{"compound": "SnNiAg2", "space_group": "Pmmn", "method": "PET-OMat-S (machine-learned potential)", "formation energy per atom [eV atom⁻¹]": 0.03}
{"compound": "YP", "space_group": "Fm-3m", "expt.": "volume 22.57 Å³/atom (diffraction)", "method": "DFT (PBE)", "V/N [Å3/atom]": 22.7}
{"compound": "GeSnO3", "space_group": "Amm2", "system": "pressurized to 2.5 GPa", "method": "AM05", "computed band gap [eV]": 1.07}
{"compound": "cubic GeTe", "space_group": "Fm-3m", "method": "GW (G0W0 from PBE)", "remark": "doubtful: the step to a band edge, which was taken from another method's bands, may not hold here", "computed minimum direct energy gap [eV]": 0.355}
{"compound": "LiNbO3-type SnMgO3", "system": "-3% axial strain in the [0001] direction", "method": "DFT (PBEsol)", "average lateral strain [%]": 0.768}
{"compound": "SnAl", "space_group": "P6_3/mmc", "method": "DFT (PBE)", "V/N [Å3/atom]": 24.2}
{"compound": "Sc2BaSi2O8", "space_group": "P-3", "system": "lattice fixed to that of BaAl2Si2O8", "method": "DFT (PBEsol)", "computed minimum direct energy gap [eV]": 4.733}
{"compound": "NbHfNO3", "space_group": "P2_1", "method": "DFT (PBEsol)", "V/N [Å3/atom]": 11.0}